GeSiS₂Se₂ in P1, triclinic, 58% unlike-species pairs, P1 ordering by PET-OMAD-S (machine-learned potential) => V/N 24.4 Å3/atom
HfSiS in P4/nmm, tetragonal by MACE-MPA-0 (machine-learned potential) => V/N 16.5 Å3/atom; vs experiment: volume = 16.52 Å³/atom (diffraction)
titanium(IV) oxide (TiO₂) in Pnma, orthorhombic by LDA (remark: doubtful: it includes the strain energy of another functional's geometry) => ΔEf -3.32 eV atom⁻¹; vs experiment: TiO2 (rutile, P42/mnm): formation enthalpy = -912 kJ/mol (298 K)
MgCr2Se4 in Fd-3m by PET-OMat-S (machine-learned potential) => V/N 22.2 Å3/atom
Ni₄Ti₂Hf₂Si₇ in I4/mmm, tetragonal by PBE => total magnetic moment per atom 0.00 Bohr magnetons per atom
GaCu₂Ag₃Pd₂ in Pmmm, orthorhombic by PET-OMat-S (machine-learned potential) => ΔEf -0.15 eV atom⁻¹
β1-trinickel silicide, 10 GPa by r²SCAN (remark: doubtful) => DOS within ~0.2 eV of EF 0.440 states/eV per atom
AgCdO2 in R-3m by LAK => DOS within ~0.2 eV of EF 0.808 states/eV per atom, mean carrier speed at the Fermi energy 3.392 10⁵ m/s
Cr₄MgO₈ in F4̄3m, cubic, FM ordering by AM05 => DOS within ~0.4 eV of EF 0.513 states/eV per atom, spin polarization P close to the Fermi level 99.47 %, maximum spin magnetic moment on a single atom 2.504 μ_B
Ni₆PtCo in P4/mmm, tetragonal by r²SCAN => DOS within ~0.2 eV of EF 1.080 states/eV per atom, spin polarization P close to the Fermi level -71.27 %, maximum spin magnetic moment on a single atom 2.023 μ_B
ZrMoN2 in R-3m by PBEsol => DOS within ~0.2 eV of EF 0.532 states/eV per atom, mean carrier speed at the Fermi energy 4.848 10⁵ m/s
ZrVPt2Si2 in Pmn21, spins alternating (001) planes by PBE => DOS within ~0.4 eV of EF 0.525 states/eV per atom, maximum spin magnetic moment on a single atom 1.193 μ_B, energy difference E − EFM (reference initialized as FM) 12.81 meV per V atom
ScFeO3 in R3c by PBEsol => lattice parameter a 5.053 Å, c-axis lattice parameter 13.27 Å, density 5.054 g/cm^3, mean nearest-neighbour (NN) spacing 1.936 Å; vs experiment: a = 5.197, c = 13.936 Å (powder)
VFe in Pm-3m by PBE => total magnetic moment per atom 0.39 Bohr magnetons per atom; vs experiment: saturation moment per atom = 0.49 μB (CuZn type, 0 K, ordered state)
Ga2SeTe2, sheet by PBE => DOS within ~0.2 eV of EF 0.382 states/eV per atom
Pb₆SnGe₇ in C2, monoclinic by PET-OMat-S (machine-learned potential) => polycrystalline shear modulus in the Voigt-Reuss-Hill approximation 21.86 GPa, VRH Young's modulus 54.67 GPa
SnGe in F-43m, -0.5% biaxial strain in the (110) plane by GFN1-xTB (tight binding) => V/N 28.1 Å3/atom
Heusler Co2MnGa in Fm-3m by PBE => DOS within ~0.2 eV of EF 0.588 states/eV per atom, mean carrier speed at the Fermi energy 1.919 10⁵ m/s, spin polarization P close to the Fermi level 67.75 %, maximum spin magnetic moment on a single atom 2.728 μ_B; vs experiment: ordered moment = 3 μB (L21, for Mn)
InGaAsSb in Pmm2 by AM05 => V/N 29.1 Å3/atom
SnCd₄SeTe₄ in P4mm, tetragonal by LDA (remark: doubtful: the cell's symmetry or starting geometry may have kept it from a lower structure) => DOS within ~0.2 eV of EF 0.587 states/eV per atom
PtZrSi₂ in Pmc2₁, orthorhombic by PBEsol => V/N 16.2 Å3/atom
TaBiTe₄ in P6̄m2, hexagonal by rev-vdW-DF2 => DOS within ~0.2 eV of EF 0.888 states/eV per atom
Sr₃Ba₃Cs₂ in R3m, rhombohedral, -2% uniaxial strain parallel to [0001] by PET-OMat-S (machine-learned potential) => ΔE vs. the undeformed cell 1.478 meV/atom, applied uniaxial stress (σ > 0 for tension) -0.357 GPa
Al₂Cu₃AgTi₂ in Pm, monoclinic, -4.5% (010) biaxial strain, out-of-plane dimension fixed by PBE => DOS within ~0.2 eV of EF 0.713 states/eV per atom, maximum spin magnetic moment on a single atom 0.000 μ_B, ΔE vs. the undeformed cell 60.30 meV/atom, mean biaxial stress (tension positive) -15.79 GPa
Ba2ZrTiO6 in Fm-3m by LDA => V/N 13.2 Å3/atom
SnSiO₄ in Cmmm, orthorhombic by r2SCAN+D3(BJ) => conduction-band effective mass 0.30 m₀
GaAuAsCl in I2₁2₁2₁, orthorhombic by rSCAN => conduction-band effective mass 0.12 m₀
BiHgO₂ in P4mm, tetragonal, 2 GPa by PBE => V/N 18.2 Å3/atom
PdCo₃ in Imm2, orthorhombic, FM ordering by PBEsol => total magnetic moment per atom 1.43 Bohr magnetons per atom
W₂Se₃S in Cm, monoclinic, +2.4% equibiaxial strain in (001) by GFN1-xTB (tight binding) => theoretical Eg^dir 1.718 eV
Sr2ZrRuO6 in I4/m, +3.6% biaxial strain in the (001) plane by WC => total magnetic moment per atom 0.20 Bohr magnetons per atom
Tc₂N in P6₃/mmc, hexagonal by RPBE => DOS within ~0.2 eV of EF 0.536 states/eV per atom